{"compound": "Zr₂ScC₃", "space_group": "P-3m1", "method": "DFT-r2SCAN", "average volume per atom [Å³/atom]": 14.2}
{"compound": "InGePS", "space_group": "P6₃mc", "method": "r2SCAN+rVV10", "average volume per atom [Å³/atom]": 24.1}
{"compound": "Zn₂RbSb₂", "space_group": "I4/mmm", "method": "DFT-r2SCAN", "average volume per atom [Å³/atom]": 29.0}
{"compound": "GaBaSi₅", "space_group": "Pnma", "method": "DFT-r2SCAN", "average volume per atom [Å³/atom]": 20.6}
{"compound": "GaCsS₂-mC16", "space_group": "C2/c", "method": "r2SCAN+rVV10", "average volume per atom [Å³/atom]": 30.2, "experiment": "volume = 30.83 Å³/atom (diffraction)"}
{"compound": "Be₁₂Pd₃MgLa₂", "space_group": "P6/mmm", "method": "DFT-r2SCAN", "average volume per atom [Å³/atom]": 12.8}
{"compound": "MoReGe3As", "space_group": "Cm", "method": "DFT-r2SCAN", "average volume per atom [Å³/atom]": 16.5}
{"compound": "orthorhombic zinc tin nitride", "space_group": "Pna2₁", "method": "r2SCAN+rVV10", "average volume per atom [Å³/atom]": 13.3}
{"compound": "Sr6Sn2N", "space_group": "Fm-3m", "method": "DFT-r2SCAN", "average volume per atom [Å³/atom]": 32.8}
{"compound": "V₆BiLuLa₄O₂₄", "space_group": "F222", "method": "DFT-r2SCAN", "average volume per atom [Å³/atom]": 14.6}
{"compound": "mercury telluride (HgTe)", "space_group": "P4₂/mnm", "method": "r2SCAN+rVV10", "average volume per atom [Å³/atom]": 36.7, "experiment": "HgTe (F-43m): volume = 34.01 Å³/atom (diffraction)"}
{"compound": "Cu3Hg2Ga3Sn4Te16", "space_group": "P-4", "method": "DFT-HSE06", "average volume per atom [Å³/atom]": 33.0}